Simulation summary

Within HSE, rock-salt RbCl is found to have a static permittivity of 5.4. In the lab, RbCl (Fm-3m) shows a static permittivity of 4.89 (rock-salt, 300 K).
Within B3LYP, Ca3Ga3TaSi2O14 (space group P321) (remark: of the electrons alone, at long wavelengths) is found to have a refractive index of 1.77 and a birefringence of 0.0576.
hexagonal Laves phase NbFe₂ was studied in PBE0, where its volume equals 14.3 Å³ per atom.
Within r2SCAN+D4, stibnite Sb2S3 (space group Pnma) is found to have a highest phonon at Γ with LO-TO splitting of 348 cm⁻¹.
Within HSE06, corrected for spin-orbit coupling, ThOSe (space group P4/nmm) is found to have an energy of formation of -3.12 eV per atom.
NbAu2 (space group P6/mmm) was studied in revPBE, where its volume equals 17.8 Å³ per atom. In experiments on NbAu2 (P6/mmm), the volume is 16.89 Å³/atom (diffraction).
Within revPBE+D3, monoclinic perovskite BiMnO₃ (space group C2/c) is found to have a spin moment of Mn of 3.48 μB. As measured, BiMnO3 (monoclinic perovskite, C2) has an ordered moment of 3.2 μB (for Mn, 20 K, neutron powder diffraction).
Within RPBE, rock-salt ZrC is found to have a longitudinal speed of sound of 8.08 km/s, a transverse speed of sound of 4.93 km/s and a Debye temperature of 685 K. In experiments on it, the longitudinal speed of sound is 8.24 km/s (298 K) and the Debye temperature is 700 K (from elastic constants, per gram-atom basis, average or preferred value).
KLuW₂O₈ (space group C2/c) was studied in r2SCAN+D4 (remark: the highest polar mode's), where its TO phonon at Γ equals 930 cm⁻¹.
Within HSE06+D3, sulvanite Cu₃NbS₄ (space group P-43m) is found to have a calculated band gap of 2.64 eV.
Hf₂SnC MAX phase was studied in SCAN, where its volume equals 17.0 Å³ per atom.
pyrochlore Yb₂Ti₂O₇ was studied in GGA-PBE, where its spin moment of Yb equals 0.77 μB. In the lab, it shows an ordered moment of 0.87 μB (for Yb, neutron powder diffraction).
Within PBE0, green phase BaY₂CuO₅ is found to have a spin moment of Cu of 0.71 μB. In experiments on BaY2CuO5 (Pnma), the ordered moment is 0.55 μB (orthorhombic Pnma, for Cu, neutron diffraction).
Within optB86b-vdW, ScCu₂ (space group I4/mmm) is found to have a lattice constant a of 3.284 Å and a lattice constant c of 8.275 Å.
Within r²SCAN, fluorite-type SrCl₂ (space group Fm-3m) is found to have a bulk modulus of 38 GPa. Experimentally, it has a bulk modulus of 34.3 GPa (195 K, from ultrasonic pulse-echo elastic constants).
Within B3LYP, PbCuAsS3 (space group Pmn21) (remark: of the electrons alone, at long wavelengths) is found to have a refractive index of 2.56 and a birefringence of 0.181.
Within QSGW with the vertex, monoclinic SrAl₂O₄ (geometry: r2SCAN) is found to have a calculated least direct gap of 8.74 eV. Measurements on it find a band gap of 6.5 eV.
Within HSEsol, Pd₂ZrGa (space group Fm-3m) is found to have a volume of 16.0 Å³ per atom.
Within optB86b-vdW, KPb2Cl5 (space group P21/c) (remark: it relaxed far from the starting structure) is found to have a volume of 27.1 Å³ per atom. In the lab, it shows a volume of 27.44 Å³/atom (diffraction).
Within optB88-vdW, TaCl3 (space group C2/m) is found to have a lattice constant a of 6.175 Å, a lattice constant b of 9.866 Å, a lattice constant c of 6.368 Å and a cell angle β of 106.50 degrees.
Within r2SCANh, 3C-AlN is found to have an energy of formation of -1.63 eV per atom. When AlN (hexagonal, P63mc) is measured, the formation enthalpy is -318 kJ/mol, or -1.648 eV/atom (298 K).
hcp Os was studied in r2SCAN+D3, where its elastic constant C33 equals 911 GPa, its elastic constant C44 equals 280 GPa and its elastic constant C66 equals 281 GPa. In the lab, Os (P63/mmc) shows a C33 of 819.9 GPa (single crystal, 300 K), a C44 of 259.2 GPa (single crystal, 300 K) and a C66 of 268 GPa (single crystal).
CoGa₃ (space group P4₂/mnm) was studied in optB88-vdW, where its net moment equals 0.00 μB per atom.
Within r2SCAN0, Sr3Cr2O8 (space group R-3m) is found to have a calculated band gap of 3.41 eV.